DFT results

compound & symmetry & system & measured & theory & remark & result \\
\hline
monoclinic sodium hydrosulfide & P2$_{1}$/m & - & - & PBEsol & - & calculated bandgap energy 3.13 eV \\
orthorhombic MgCuZn & Imma & +2% [100] uniaxial strain & - & PBEsol & - & longest center-to-vertex distance in the Mg coordination polyhedron 3.099 Å; average transverse strain -0.391 % \\
AgAu3 & Pm-3m & on the lattice of CuAu3 & - & PET-OMat-S (machine-learned potential) & - & wavenumber of the lowest-lying optical phonon at the Brillouin zone centre (negative if imaginary) 99.11 cm-1 \\
orthorhombic ordered TiSi$_{0.5}$Ge$_{0.5}$ & Immm & - & - & PET-OMAD-S (machine-learned potential) & - & wavenumber of the lowest-lying optical phonon at the Brillouin zone centre (negative if imaginary) 122.1 cm-1 \\
Fe4Co5Pt & Cmmm & -1% uniaxial strain along [001] & - & LDA & - & density of states N(E) averaged over approximately E$_{F}$ ± 0.2 eV 1.057 states/eV per atom; near-E$_{F}$ spin polarization -62.32 %; largest local magnetic moment (spin contribution) 2.611 μ_B \\
beta-LaSc$_{3}$B$_{4}$O$_{12}$ & - & - & - & HSE06 & - & calculated direct band gap 6.602 eV \\
rhombohedral BaTiO3 & R3m & -1% uniaxial strain along [0001] & unstrained BaTiO3 (R3m): volume = 12.83 Å³/atom (diffraction) & PET-OMat-S (machine-learned potential) & - & volume per atom 13.5 Å3/atom \\
orthorhombic NaIO$_{2}$Br$_{2}$ & Cmcm & - & - & PBEsol & doubtful & conduction-band effective mass 0.53 mₑ \\
NiWO4 & Cmmm & spins alternating (010) planes & - & optB88-vdW & - & net spin moment 0.00 μ_B/atom \\
Ga5SbAs4 & R3m & - & - & LDA & - & ΔE$_{f}$ -0.27 eV per atom \\
hexagonal ordered Na$_{0.5}$Li$_{0.5}$BaSb & P$\bar{6}$2m & - & - & PBE & - & m$_{h}$* (harmonic average over directions) 0.224 mₑ \\
CHf2O6 & C2 & - & - & LDA & - & conduction-band effective mass 1.59 mₑ \\